Computed values

formula & space group & case & theory & result \\
\hline
CaPd5 & No. 191 & - & r2SCAN & modulus of rigidity 53 GPa; elastic modulus 139 GPa \\
GaInS2Se & No. 36 & - & a photovoltaic cell's simulation (drift-diffusion, with HSE06's gap and AMSET on r2SCAN's bands) & η_cell under lamp irradiation 3.26 %; J–V curve fill factor under lamp irradiation 82 %; Jsc/Pin under the lamp 29 mA/W; PV cell open circuit voltage under lamp irradiation 1.36 V \\
La2O6PdZn & No. 14 & - & r2SCAN & D_calc 7.27 g/cm^3; E_hull (compound itself excluded from the hull) -58 meV/atom; cohesive energy (E_coh) 5.47 eV atom⁻¹ \\
Ag2Ba2HfSe5 & No. 12 & - & r2SCAN+rVV10 & net magnetization 0.00 μ_B/atom \\
O6Sc5 & No. 12 & - & r2SCAN & ΔEf -3.42 eV atom⁻¹ \\
O6Sn2Ti & No. 136 & gap: G0W0, wavelength: 589, thickness: 500 & r2SCAN & calculated Kane energy EP of the lowest direct interband transition 0.00 eV \\
cubic O3PbZr & No. 221 & - & HSE06 & ΔEf -2.48 eV atom⁻¹ \\
Hg3S4Zn & No. 215 & - & r2SCAN & modulus of rigidity 18 GPa; elastic modulus 50 GPa \\
AuBaNSr & No. 160 & - & r2SCAN & bulk modulus 43 GPa \\
LiInO2 & I41/amd & - & r2SCAN & net magnetization 0.00 μ_B/atom \\
Ba3In2O6 & I4/mmm & - & HSE06 & calculated smallest direct gap 2.84 eV \\
TiAg3 & P4/nmm & pH: 7 & a Pourbaix diagram (r2SCAN, with tabulated energies of ions and oxides) & aqueous decomposition free energy ΔG_pbx at 1.23 V and pH 7 2.56 eV atom⁻¹; mole fraction of constituent elements other than O and H leached or evolved as gas at 1.23 V, pH 7 75 %; Pilling–Bedworth ratio for the O-containing solids formed at pH 7 and 1.23 V 0.5 \\